Calculated properties

wurtzite gallium mononitride (space group P6_3mc, hexagonal) by PBEsol => cell volume per atom 11.4 Å3/atom; vs experimental value: volume 11.52 Å³/atom (diffraction)
delafossite CuAlO2 (space group R-3m) by LDA => Hill-averaged shear modulus GH 87.72 GPa, E_VRH 229.0 GPa, C11 318.7 GPa, C12 81.15 GPa, C13 104.6 GPa
chromium molybdenum carbide CrMoC2 (space group R-3m, rhombohedral), (0001) biaxial strain, ε = -2% by PBE => magnetization M 0.43 μB per atom
tin silicide SnSi11 (space group C222, orthorhombic), (001) biaxial strain, ε = -0.8% by r2SCAN => length of lattice vector a 2.695 angstrom, unit cell dimension b 6.802 angstrom, c lattice constant 21.09 angstrom, calculated density 3.673 g/cm³, average nearest-neighbor distance 2.485 angstrom, minimum first-shell distance around Sn 2.695 angstrom
LiZn4PBi2 (space group P4/mmm) by PET-MAD-S 1.6 (machine-learned potential) => cell volume per atom 27.3 Å3/atom
LuIn3 intermetallic (space group Pm-3m, cubic) by PBE => VRH Poisson's ratio 0.315, speed of sound (longitudinal, polycrystalline) 3.162 km/s, transverse wave speed cT in a polycrystalline solid 1.645 km/s, θD from the mean sound velocity 188.7 K; vs experimental value: Debye temperature 151 K (AuCu3 type, single crystal, Bloch-Grüneisen fit to resistivity)
Nb3Mo3Al2 intermetallic (space group Pmm2, orthorhombic) by PBE => E_f -0.22 eV atom⁻¹
Ta3NbTi2C6 (space group C2) by MACE-MPA-0 (machine-learned potential) => compression modulus 328 GPa